Simulation summary

Compound  Space group  Method  Band gap E_g including spin-orbit coupling (r2SCAN) [eV]  expt.
SrSi2B2O8  Pnma  r2SCAN + SOC  6.27  -
KClF  I4/mmm  r2SCAN + SOC  3.16  -
C4H9NaO7  P-1  r2SCAN + SOC  3.37  -
MgAl2O4  R3m  r2SCAN + SOC  5.48  -
TlCaLaBr6  P-31c  r2SCAN + SOC  3.59  -
BaLuAgSe2S  Cmcm  r2SCAN + SOC  1.62  -
C24H8O6  P2_1/c  r2SCAN + SOC  1.19  -
SrYCuTe3  P2_1/m  r2SCAN + SOC  0.51  -
Cs2AuVS4  Fddd  r2SCAN + SOC  1.22  -
Bi12TiO20  I23  r2SCAN + SOC  2.57  band gap = 3.1 eV (optical absorption edge)
C9H13N3O5  P2_1  r2SCAN + SOC  4.49  -
AsSe6IF6  P2/c  r2SCAN + SOC  1.72  -